Calculated properties

Crystal & Space group & System & Functional & V/N [Å3/atom] & experiment \\
\hline
CaMgZnAl & F$\bar{4}$3m & at 3 GPa & HSE & 20.3 & - \\
In$_3$Ga$_2$N$_4$As & R3m & - & WC & 16.3 & - \\
NaBaAgVSe$_4$ & I$\bar{4}$ & - & r²SCAN & 27.5 & - \\
Cu$_2$MgSiSe$_2$Te$_2$ & Fmm2 & - & r²SCAN & 24.7 & - \\
KNaTeCl$_6$ & P312 & - & GGA-PBEsol & 31.1 & - \\
W$_2$AlInO$_8$ & Cm & - & GGA-PBEsol & 10.9 & - \\
VRuIrPt & Pmmm & - & GGA-PBEsol & 13.7 & - \\
vanadium(III) fluoride & Pm$\bar{3}$m & - & OFR2 & 14.1 & VF3 (R-3c): volume 12.95 Å³/atom (diffraction) \\
chalcopyrite silver aluminum telluride & - & - & MACE-MPA-0+D3(BJ) (machine-learned potential) & 30.2 & volume 29.31 Å³/atom (diffraction) \\
La$_2$Pd$_2$GeAs & P$\bar{6}$m2 & at 1 GPa & r²SCAN & 22.6 & - \\
Nb$_6$RhNi & Pm$\bar{3}$ & - & r²SCAN+rVV10 & 16.5 & - \\
YPdP & P6$_3$/mmc & +1% biaxial strain in the (0001) plane & HSE & 18.9 & - \\